Calculated properties

Compound & Space group & Case & Theory & Remark & Result & observed \\
\hline
Ge₆SnSi₃C₆ & Pm & -1% (001) biaxial strain & DFT-HSE06 & - & lattice constant a 5.784 Å; lattice constant b 6.761 Å; lattice constant c 5.931 Å; density 5.363 g/cm³; mean distance to the nearest neighbour 1.993 Å; shortest distance from Si to its first shell of neighbours 1.886 Å & - \\
URe2 & Cmcm & +1% biaxial strain in the (001) plane & DFT-r2SCAN & - & lattice constant a 5.900 Å; lattice constant b 8.988 Å; lattice constant c 8.155 Å; density 18.75 g/cm³; mean distance to the nearest neighbour 2.611 Å; shortest distance from U to its first shell of neighbours 2.674 Å & URe2 (Cmcm): a = 5.6, b = 9.18, c = 8.46 Å (diffraction, on the paper's own axes) \\
kyanite (Al₂SiO₅) & - & -1.5% [010] uniaxial strain & DFT-HSE06 & - & lattice constant a 5.576 Å; lattice constant b 7.019 Å; lattice constant c 7.867 Å; density 3.700 g/cm³; mean distance to the nearest neighbour 1.714 Å; shortest distance from Al to its first shell of neighbours 1.819 Å & Al2SiO5 (P-1): a = 7.12, b = 7.848, c = 5.574 Å (single crystal, single-crystal X-ray diffraction, on the paper's own axes); unstrained Al2SiO5 (kyanite, P-1): density = 3.675 g/cm³ (X-ray density) \\
Ge₂H₄O₂SSe & Pc & - & r²SCAN+rVV10 & - & lattice constant a 5.571 Å; lattice constant b 6.245 Å; lattice constant c 8.718 Å; density 3.395 g/cm³; mean distance to the nearest neighbour 1.614 Å; β of the conventional cell 109.5 ° & - \\
Ag₂Co₄NbTi & P4̄m2 & - & DFT-PBEsol & - & lattice constant a 3.641 Å; lattice constant c 7.787 Å; density 9.529 g/cm³; mean distance to the nearest neighbour 2.575 Å & - \\
Bi3SbS3 & P21/m & -1% biaxial strain in the (100) plane & DFT-r2SCAN & - & lattice constant a 8.940 Å; lattice constant b 4.118 Å; lattice constant c 11.88 Å; density 6.425 g/cm³; mean distance to the nearest neighbour 2.717 Å; shortest distance from Sb to its first shell of neighbours 2.947 Å & - \\
Pb5SnSe6 & P-3m1 & +1% uniaxial strain along [0001] & DFT-HSE06 & - & lattice constant a 4.330 Å; lattice constant c 21.51 Å; density 7.744 g/cm³; mean distance to the nearest neighbour 3.070 Å; shortest distance from Sn to its first shell of neighbours 3.029 Å; longest distance from Sn to its first shell of neighbours 3.029 Å & - \\
SnY₂C & P6₃/mmc & -3.6% [112̄0] uniaxial strain & DFT-r2SCAN & - & lattice constant a 3.630 Å; lattice constant c 15.81 Å; density 5.814 g/cm³; mean distance to the nearest neighbour 2.671 Å; shortest distance from Sn to its first shell of neighbours 3.327 Å; longest distance from Sn to its first shell of neighbours 3.630 Å & - \\
Co₂NpGe₂ & I4/mmm & - & DFT-PBEsol & - & lattice constant a 3.892 Å & - \\
Zn₃Hg₃Se₄Te₂ & P3m1 & +2% (0001) biaxial strain & DFT-r2SCAN & - & lattice constant a 4.367 Å; lattice constant c 20.83 Å; density 6.607 g/cm³; mean distance to the nearest neighbour 2.585 Å; shortest distance from Te to its first shell of neighbours 2.651 Å; longest distance from Te to its first shell of neighbours 2.794 Å & - \\
Al₆In₂Sb₅As₃ & P3m1 & -1% (0001) biaxial strain & DFT-r2SCAN & - & lattice constant a 4.254 Å; lattice constant c 28.48 Å; density 4.557 g/cm³; mean distance to the nearest neighbour 2.585 Å; shortest distance from As to its first shell of neighbours 2.459 Å; longest distance from As to its first shell of neighbours 2.659 Å & - \\
Ru2Co3Si10 & R-3m & at 2.5 GPa & DFT-r2SCAN & - & lattice constant a 3.735 Å; lattice constant c 49.34 Å; density 5.513 g/cm³; mean distance to the nearest neighbour 2.282 Å; shortest distance from Co to its first shell of neighbours 2.229 Å; longest distance from Co to its first shell of neighbours 2.316 Å & - \\
hcp Fe & P63/mmc & spins parallel & DFT-PBEsol & - & lattice constant a 2.428 Å; lattice constant c 3.836 Å; density 9.470 g/cm³; mean distance to the nearest neighbour 2.376 Å & Fe (α, bcc, Im-3m): density = 7.87 g/cm³ (298 K) \\
CoPt4Fe3 & I4/mmm & - & DFT-PBEsol & not the ground state; doubtful & lattice constant a 3.783 Å; lattice constant c 14.86 Å; density 15.72 g/cm³; mean distance to the nearest neighbour 2.648 Å & - \\
Zn₃Mg₄O₇ & R3̄m & -2% (0001) biaxial strain & DFT-r2SCAN & - & lattice constant a 2.933 Å; lattice constant c 51.83 Å; density 5.228 g/cm³; mean distance to the nearest neighbour 2.086 Å; shortest distance from Zn to its first shell of neighbours 2.115 Å; longest distance from Zn to its first shell of neighbours 2.122 Å & - \\
La₂O₃ & Pnma & -1% (100) biaxial strain & DFT-r2SCAN & - & lattice constant a 6.354 Å; lattice constant b 3.560 Å; lattice constant c 13.81 Å; density 6.931 g/cm³; mean distance to the nearest neighbour 2.412 Å; shortest distance from O to its first shell of neighbours 2.361 Å & unstrained La2O3 (P-3m1): density = 6.58 g/cm³ \\